With WC, we obtain for HfTiGe2Si2 in C2 a near-Fermi-level density of states (DOS, window half-width ≈ 0.2 eV) of 0.352 states/eV per atom. With DFT (LDA), we obtain for TiZrSe₄ in P2/m, #10 (+0.5% biaxial strain in the (100) plane) a near-Fermi-level density of states (DOS, window half-width ≈ 0.2 eV) of 0.219 states/eV per atom, a strain energy of 0.468 meV per atom and a mean in-plane stress (negative in compression) of 0.692 GPa. Calculations on Ga₂MgS₂Se₂ in C2, #5 with DFT-PBEsol yield a ΔHf of -0.84 eV per atom. With TPSS, we obtain for Ta₂LiNaSe₆ in Cmmm, #65 a volume of 23.6 Å³/atom. With PET-OMat-S (machine-learned potential), we obtain for NbZr2O6 in I4/mmm (+3.6% biaxial strain in the (110) plane, other dimensions held) a strain energy of 49.13 meV per atom and a mean in-plane stress (negative in compression) of 18.91 GPa. Calculations on Ga3NPAs in Imm2 with PBEsol+D3(BJ) (remark: without LO-TO splitting) yield a highest phonon wavenumber at q = 0 (without LO–TO splitting) of 465 1/cm. Calculations on Pb₄Pt in Ccce, #68 with MS2 yield a near-Fermi-level density of states (DOS, window half-width ≈ 0.2 eV) of 0.374 states/eV per atom. With PET-OMat-S (machine-learned potential), we obtain for Ge₃Sn₃N₈ in P6̄, #174 a G_Hill of 49.78 GPa, an E_VRH of 126.7 GPa, a C11 of 150.4 GPa, a C12 of 67.83 GPa, a C13 of 36.66 GPa and a C33 of 266.9 GPa. Calculations on Pb2SnTiO6 in P4mm with PBEsol+U yield an electron effective mass of 0.41 m_0. In the lab, unstrained TmVO4 (I41/amd) shows a = 7, c = 6.2 Å (diffraction). Calculations on zircon-type thulium vanadate (-1% uniaxial strain along [110]) with DFT-PBE yield a lattice constant a of 7.145 Å, a lattice parameter c of 6.294 Å, a calculated density of 5.869 g/cm^3, a mean nearest-neighbour distance of 1.818 Å, a shortest O–X distance (X in the first shell) of 1.722 Å and a maximum first-shell O–neighbour separation r_max of 1.722 Å. Calculations on B2 TiAl in Pm-3m with DFT-PBEsol (remark: doubtful: it includes the strain energy of another functional's geometry) yield a relative energy E_rel vs. the CuPt-type polymorph of -82.95 meV per atom. Calculations on SiGe in P3m1, #156 with GFN1-xTB (tight binding) yield a volume of 23.2 Å³/atom. Experimentally, unstrained BaTiO3 (phase not stated) has an electron mass of 10 m_e (smallest effective mass, slightly oxygen-deficient). With vdW-DF-cx, we obtain for cubic perovskite barium titanate (+0.75% shear strain between [001] and [110]) an electron effective mass of 0.57 m_0. With DFT-PBEsol, we obtain for AlGaNP in P3m1, #156 (+1% uniaxial strain along [0001]) a lattice constant a of 3.450 Å, a lattice parameter c of 5.866 Å, a calculated density of 3.891 g/cm^3, a mean nearest-neighbour distance of 2.063 Å, a shortest Al–X distance (X in the first shell) of 2.043 Å and a maximum first-shell Al–neighbour separation r_max of 2.043 Å. Calculations on AlMo₆Ti in Pm3̄, #200 (+3% uniaxial strain along [111], other dimensions held) with DFT-PBE yield a mean nearest-neighbour distance of 2.593 Å, a shortest Al–X distance (X in the first shell) of 2.807 Å and a maximum first-shell Al–neighbour separation r_max of 2.847 Å. Calculations on TiCd₂O₄ in Pbam, #55 with SevenNet-l3i5 (machine-learned potential) yield a minimum optical phonon frequency ω_min at the Γ point (imaginary modes negative) of -151.0 1/cm. Calculations on Mo₂WTaS₈ in Pmm2, #25 with DFT-PBE yield a near-Fermi-level density of states (DOS, window half-width ≈ 0.4 eV) of 0.215 states/eV per atom. Experimentally, unstrained Nb4N3 (tetragonal, I4/mmm) has a band gap of 0 eV (a metal, no gap). With AM05, we obtain for gamma-Nb4N3 in I4/mmm (+2% biaxial strain in the (001) plane) a computed bandgap of 0.00 eV. With PBE+D3(BJ), we obtain for Sn₃VS₆Se₂ in P2/m, #10 (-0.8% biaxial strain in the (001) plane) a near-Fermi-level density of states (DOS, window half-width ≈ 0.4 eV) of 0.336 states/eV per atom, a spin polarization ratio near the Fermi energy of 50.69 %, a largest local spin magnetic moment μ_spin of 0.862 μ_B, a strain energy of 1.165 meV per atom and a mean in-plane stress (negative in compression) of -1.081 GPa. Calculations on GaPt₂Sb in Pmn2₁, #31 with DFT-PBEsol yield a lattice constant a of 3.824 Å, a b of 6.006 Å, a lattice parameter c of 6.158 Å, a calculated density of 13.66 g/cm^3 and a mean nearest-neighbour distance of 2.583 Å. Calculations on a two-dimensional structure of Bi₂SeTe₂ with HSEsol yield a VBM depth below vacuum of 5.86 eV. As measured, ZnMgO2 (alloy, P63mc) has a band gap of 4.5 eV (film). Calculations on ZnMgO₂ in R3̄m, #166 (-3% uniaxial strain along [0001]) with GW (G0W0 from PBEsol) yield a computed minimum direct energy gap of 5.046 eV. Calculations on 1T-hafnium diselenide (-3% biaxial strain in the (0001) plane) with rev-vdW-DF2 yield a strain energy of 21.52 meV per atom and a mean in-plane stress (negative in compression) of -4.727 GPa. Calculations on Ni₃Pt in C2/m, #12 (+0.5% uniaxial strain along [001]) with MEAM (force field) yield a strain energy of 0.228 meV per atom and a σ (uniaxial, tension positive) of 1.216 GPa.